trigonal Ge1 Pb2 Se2 Te1 (P3m1, #156) by MACE-MPA-0 (machine-learned potential) -> average volume per atom 29.6 Å^3/atom
rhombohedral B2 P1 Sb1 (R3m, #160), +4.5% biaxial strain in the (0001) plane by r2SCAN -> average volume per atom 16.0 Å^3/atom
tetragonal Au1 Mo1 Pt2 (P4/mmm, #123) by r2SCAN -> average volume per atom 15.8 Å^3/atom
rhombohedral H3 Li1 Zn1 (R-3c, #167) by vdW-DF2 -> average volume per atom 10.6 Å^3/atom
monoclinic Nb3 O10 V1 (Pm, #6) by SCAN+rVV10 -> average volume per atom 12.0 Å^3/atom
rhombohedral C1 Cd1 N2 (R-3m, #166) by PBEsol -> average volume per atom 13.1 Å^3/atom [experiment: volume = 13.10 Å³/atom (diffraction)]
tetragonal Mg1 Ni2 Ta1 (P4/mmm, #123) by LAK -> average volume per atom 15.3 Å^3/atom
cubic Nb1 Ru2 Zr1 (Fm-3m, #225) by TM -> average volume per atom 16.4 Å^3/atom